Computed values

| Formula | Space group | Case | experimental value | Functional | Remark | Result |
|---|---|---|---|---|---|---|
| tetragonal HgK2Se2 | I4/mmm | - | - | PBEsol | - | mean high-frequency relative permittivity 3.708; directionally averaged long-wavelength refractive index 1.925 |
| triclinic Zn2Cu4Si2Se5S3 | P1 | +4.5% shear strain between [001] and [100] | - | r2SCAN | doubtful | mean high-frequency relative permittivity 7.459; directionally averaged long-wavelength refractive index 2.731 |
| Mg3CdTe3S | R3m | - | - | r2SCAN | - | mean high-frequency relative permittivity 5.260; directionally averaged long-wavelength refractive index 2.293; linear birefringence (e-ray index minus o-ray index) -0.046 |
| cubic LuF3 | Pm-3m | started as R-3c | LuF3 (Pnma): electronic permittivity = 2.367 (along b, 295 K, polarized infrared reflectance), refractive index = 1.525 (at 589 nm) | r2SCAN | - | mean high-frequency relative permittivity 1.942; directionally averaged long-wavelength refractive index 1.394; linear birefringence (e-ray index minus o-ray index) 0.000 |
| vacancy-ordered double perovskite Cs2TeI6 | - | - | - | LDA | - | mean high-frequency relative permittivity 5.353; directionally averaged long-wavelength refractive index 2.314; linear birefringence (e-ray index minus o-ray index) 0.000 |
| cubic K6OTe2 | Fm-3m | - | - | PBEsol | - | mean high-frequency relative permittivity 4.301; directionally averaged long-wavelength refractive index 2.074; linear birefringence (e-ray index minus o-ray index) 0.000 |
| Cs2Ba2AsSb | P4mm | at 1 GPa | - | PBEsol | doubtful | mean high-frequency relative permittivity 7.330; directionally averaged long-wavelength refractive index 2.707 |
| monoclinic Lu3AcO6 | Cm | - | - | r2SCAN | - | mean high-frequency relative permittivity 4.226; directionally averaged long-wavelength refractive index 2.056 |